RPBE predicts that hexagonal TeZn in P6<sub>3</sub>mc has a volume of 30.6 Å³ per atom. As measured, it has a volume of 27.59 Å³/atom (diffraction). r2SCAN+D3(BJ) gives tin magnesium oxide (SnMgO<sub>2</sub>) in P4mm (at p = 2 GPa) a volume change of -7.265 %. PBE+U gives Y2NiRuO6 in P2_1/c a largest on-site spin moment of 1.740 Bohr magnetons. PET-OMAD-S (machine-learned potential) gives 4H-BaRuO3 in P63/mmc a volume of 13.2 Å³ per atom. Experiment gives BaRuO3 (R-3m) a volume of 13.78 Å³/atom (diffraction). GGA-PBEsol predicts that scandium aluminum gallium nitride (Sc<sub>2</sub>AlGaN<sub>4</sub>) in Cm has a volume of 10.1 Å³ per atom. GGA-PBE gives a sheet of MoReS2Se2 (+0.5% biaxial strain in its plane) a mean nearest-neighbor separation of 2.439 Å, a thickness t measured between outermost atomic centres of 3.402 Å, a shortest center-to-vertex distance in the Re coordination polyhedron of 2.373 Å and a longest center-to-vertex distance in the Re coordination polyhedron of 2.551 Å. MACE-MPA-0 (machine-learned potential) predicts that ZrSiN2 in P4/mmm (remark: without LO-TO splitting) has a maximum zone-center phonon frequency (no LO-TO splitting) of 516 1/cm. r²SCAN gives lithium bismuth hafnium oxide (LiBiHf<sub>2</sub>O<sub>6</sub>) in P4/mmm a volume of 13.5 Å³ per atom.